Simulation summary

Compound; Symmetry; Case; measured; Functional; Mean atomic volume [Å^3/atom]
In4B; C2/m; -; -; r²SCAN; 23.0
tetragonal Sr4SnO5; P4/nmm, no. 129; -; -; r²SCAN; 17.7
tetragonal Ni3Pd5; P4/mmm, no. 123; -; -; r²SCAN; 13.4
rhombohedral Mn2Ti3N5; R-3m, no. 166; -; -; r²SCAN+U; 10.1
cubic Ba4TiNb3O12; Im-3m, no. 229; -; -; r²SCAN; 13.5
rhombohedral Fe6Ir7Ga; R-3, no. 148; -; -; r²SCAN; 13.4
orthorhombic HfGa; Cmcm, no. 63; spin-paired calculation; HfGa (Pbcm): volume = 18.35 Å³/atom (diffraction); r²SCAN; 18.5
KSiC11NF6; Pm; -; -; r²SCAN+rVV10; 11.3
monoclinic Si4CN4; P2_1, no. 4; spin-paired calculation; -; r²SCAN; 10.6
monoclinic NiInC; Pm, no. 6; -; -; r²SCAN; 14.8
rhombohedral NiGaTe2; R-3m, no. 166; -; -; r²SCAN+rVV10; 23.0
trigonal dimagnesium silicate; P-3m1, no. 164; -; Mg2SiO4 (Pnma): volume = 10.37 Å³/atom (295 K, diffraction); r²SCAN; 10.4